Crystal, Space group, Case, Theory, Remark, Result, lab value
ditungsten nitride (W2N), "P63/mmc, hexagonal", -, BEEF-vdW, -, mean density of states in a window of roughly ±0.2 eV centred on E_F 0.642 states/eV per atom, -
AlBiO3, "C2/m, monoclinic", "(001) biaxial strain, ε_∥ = +2%, ε_⊥ = 0", DFT-LDA, -, strain-induced change in total energy 8.361 meV atom⁻¹; direction-averaged in-plane stress σ_ip (positive for tension) 5.359 GPa, -
OSSb, "I4/mmm, tetragonal", -, GGA-PBEsol, -, wavenumber of the lowest-lying optical phonon at the Brillouin zone centre (negative if imaginary) 19.91 cm⁻¹, -
Ag2MgS4Si, "I-42m, tetragonal", P = 2 GPa, RS-DDH+SOC, -, calculated E_gap 2.99 eV, -
Al2LiNaS4, "I-4, tetragonal", -, PET-MAD-S 1.6 (machine-learned potential), without LO-TO splitting, ω_max(Γ) 438 cm⁻¹, -
Cu2Pt3, "R-3m, rhombohedral", P = 4 GPa, PET-OMat-S (machine-learned potential), -, wavenumber of the lowest-lying optical phonon at the Brillouin zone centre (negative if imaginary) 42.78 cm⁻¹, -
AlN2Sc, "P3m1, trigonal", (11-20) plane strained biaxially by -1%, RS-DDH, -, calculated lowest direct band-gap energy E_dir 4.661 eV, -
CaIn5Pt, "P4/mmm, tetragonal", -, HSE, -, mean density of states in a window of roughly ±0.2 eV centred on E_F 0.301 states/eV per atom, -
HfTa, Fd-3m, -, HSE, -, mean density of states in a window of roughly ±0.2 eV centred on E_F 1.277 states/eV per atom; mean magnitude of the group velocity on the Fermi surface 4.142 10⁵ m/s, -
Sr2OIBr, Ima2, +1.5% biaxial strain in the (100) plane, r2SCAN+SOC, -, strain-induced change in total energy 1.615 meV atom⁻¹; direction-averaged in-plane stress σ_ip (positive for tension) 0.547 GPa, -
layered hexagonal MgMoN2, -, "(0001) biaxial strain, ε_∥ = +3%, ε_⊥ = 0", HSE, -, calculated E_gap 0.74 eV, -
Hf2Zr4BC3, C2, -, PET-OMAD-S (machine-learned potential), -, transverse acoustic velocity v_T in polycrystalline form 3.341 km/s; Debye temperature derived from elastic moduli 441.9 K, -
Zr3W2, I4/mmm, -, r²SCAN, -, ΔH_f 0.23 eV/atom, -
Al4GaInPd4, "C2/m, monoclinic", -, DFT-LDA, -, mean density of states in a window of roughly ±0.4 eV centred on E_F 0.262 states/eV per atom, -
Mg2NiPd, "Fm-3m, cubic", -, PET-OMat-S (machine-learned potential), -, ΔH_f -0.42 eV/atom, -
Al2SSe, "Pmn21, orthorhombic", -, r²SCAN, -, volume per atom 24.9 Å^3/atom, -
CuInO3SSr2, "P4/nmm, tetragonal", "(001) biaxial strain, ε_∥ = +1.6%, ε_⊥ = 0", HSE, -, calculated E_gap 1.77 eV, "unstrained CuInO3SSr2 (P4/nmm): band gap 2.29 eV (powder, diffuse reflectance)"
calcia (CaO), -, "+1.8% shear, axes [110] and [001]", r2SCAN-L, -, strain-induced change in total energy 1.086 meV atom⁻¹; shear stress component 1.433 GPa, -
ScInAlN3, P-3m1, -, GGA-PBEsol, -, wavenumber of the lowest-lying optical phonon at the Brillouin zone centre (negative if imaginary) 84.02 cm⁻¹; average κ_L at 300 K 8.551 W/m·K; κ_ph(300 K) perpendicular to the c axis 9.738 W/m·K; mean κ_lat of the monoisotopic crystal at T = 300 K 8.556 W/m·K; mean high-frequency relative permittivity 8.671; orientationally averaged refractive index in the long-wavelength limit 2.945, -
strontium orthogermanate (Sr2GeO4), "I4/mmm, tetragonal", (001) plane strained biaxially by +0.5%, r²SCAN, -, unit-cell edge length a 3.859 Å; length of lattice vector c 12.34 Å; density ρ 5.637 g/cc; mean distance to the closest neighbouring atom 2.077 Å; minimum first-shell distance around Ge 1.896 Å; longest Ge bond length in the first coordination shell 1.930 Å, -
Ag2SSe3SiZn, "P1, triclinic", -, r²SCAN, -, ΔH_f -0.51 eV/atom, -
Cr4N, "Cmmm, orthorhombic", -, GGA-PBEsol, doubtful: it relaxed to a cell whose proportions differ from the given one's by over 8%, volume per atom 10.2 Å^3/atom, -
Cd2Se3Zn, "Imm2, orthorhombic", -, r²SCAN, -, volume per atom 26.6 Å^3/atom, -
MgOY3, "Pmmm, orthorhombic", -, GGA-PBEsol, -, mean density of states in a window of roughly ±0.2 eV centred on E_F 0.779 states/eV per atom; G_H 37.25 GPa; Young's modulus (Voigt–Reuss–Hill average) 93.18 GPa; intraband plasma frequency ω_p (isotropic average) 3.559 eV; orientationally averaged ρλ figure of merit 15.47 10⁻¹⁶ Ω m²; VRH Poisson's ratio 0.251, -
B4CO4, I-4, -, SCAN, -, calculated E_gap 6.06 eV, -
V4ZnC2P, P-6m2, on the lattice of V4AlC2P, HSE, -, mean density of states in a window of roughly ±0.2 eV centred on E_F 0.313 states/eV per atom, -
2H-GeSi, -, -, GGA-PBEsol, -, volume per atom 21.2 Å^3/atom, -
RbKMgGeO4, I-4, -, DFT-LDA, -, volume per atom 15.3 Å^3/atom, -
tungsten carbide (WC), "Cmcm, orthorhombic", -, GGA-PBEsol, -, mean density of states in a window of roughly ±0.2 eV centred on E_F 0.423 states/eV per atom; mean magnitude of the group velocity on the Fermi surface 7.149 10⁵ m/s, -
Al2KNaSi2, "P4mm, tetragonal", -, GGA-PBEsol, -, volume per atom 22.8 Å^3/atom, -
Cu4MgNb, "F-43m, cubic", -, DFT-LDA, doubtful: it includes the strain energy of another functional's geometry, ΔH_f 0.07 eV/atom, -
LiRbTe, "P4/nmm, tetragonal", -, GGA-PBEsol, -, wavenumber of the lowest-lying optical phonon at the Brillouin zone centre (negative if imaginary) 58.27 cm⁻¹; mean high-frequency relative permittivity 4.602; average κ_L at 300 K 1.887 W/m·K; κ_ph(300 K) perpendicular to the c axis 2.320 W/m·K; lattice thermal conductivity κ_L along c at 300 K 1.020 W/m·K; mean κ_lat of the monoisotopic crystal at T = 300 K 1.936 W/m·K, -